Calculated properties

DFT (PBE) predicts that D022-Mn3Ga (I4/mmm) has a volume of 12.7 Å³/atom.
r2SCAN+U+rVV10 predicts that RbTiCl4 (Cmc21) has a volume of 26.7 Å³/atom.
HSE06 hybrid DFT predicts that CaMoF6 (Fm-3m) has a volume of 18.7 Å³/atom.
r2SCAN meta-GGA gives orthorhombic LaHgAlTe4 (I222) a volume of 32.4 Å³/atom.
r2SCAN meta-GGA gives orthorhombic Mn2P (Pnma) a volume of 12.0 Å³/atom. In experiments on Mn2P (P-62m), the volume is 12.26 Å³/atom (diffraction).
r2SCAN meta-GGA predicts that cubic CsCdCl3 (Pm-3m) has a volume of 29.1 Å³/atom. Experiment gives it a volume of 28.12 Å³/atom (diffraction).
DFT (PBE) gives Tl4ZrS4 (Cc) a volume of 32.6 Å³/atom. Experiment gives Tl4ZrS4 (P-1) a volume of 26.31 Å³/atom (296 K, diffraction).
r2SCAN+rVV10 gives tetragonal K2V3O8 (P4bm) a volume of 15.4 Å³/atom.
r2SCAN+U gives TiSiF6 (R-3) a volume of 12.1 Å³/atom.
DFT (PBE) gives tetragonal LaFeO4 (I4_1/amd) a volume of 15.3 Å³/atom.
DFT (PBE) predicts that hexagonal Ca2CuZn2P3 (P6_3/mmc) has a volume of 19.1 Å³/atom. When it is measured, the volume is 19.04 Å³/atom (diffraction).
r2SCAN meta-GGA gives rhombohedral KScSe2 (R-3m) a volume of 26.1 Å³/atom.
DFT (PBE) gives rhombohedral CrSiS3 (R-3) a volume of 22.0 Å³/atom.
DFT (PBE) gives trigonal K3(BH4)H2 (P3m1) a volume of 17.2 Å³/atom.
DFT (PBE) gives alpha-Ga4GeO8 a volume of 11.3 Å³/atom. As measured, it has a volume of 10.84 Å³/atom (diffraction).
r2SCAN+U predicts that tetragonal RbTi2F7 (P4/mmm) has a volume of 16.4 Å³/atom.
r2SCAN meta-GGA predicts that tetragonal Re2Ni3Ir4 (P4/mmm) has a volume of 13.2 Å³/atom.
r2SCAN meta-GGA gives rhombohedral CsHSO3 (R3m) a volume of 16.8 Å³/atom.
r2SCAN meta-GGA gives orthorhombic Na2S2O6 (Fdd2) a volume of 17.1 Å³/atom.
DFT (PBE) gives monoclinic BeZrN2 (P2_1/c) a volume of 10.1 Å³/atom.
DFT (PBE) predicts that tetragonal CsAlI4 (I4_1/a) has a volume of 53.7 Å³/atom.
r2SCAN+rVV10 gives monoclinic Cs5SbS4 (Cm) a volume of 49.4 Å³/atom.
r2SCAN meta-GGA gives CsFeCdAs2 (P4/nmm) a volume of 27.4 Å³/atom.
r2SCAN meta-GGA predicts that trigonal SrBiSbO6 (P312) has a volume of 15.3 Å³/atom.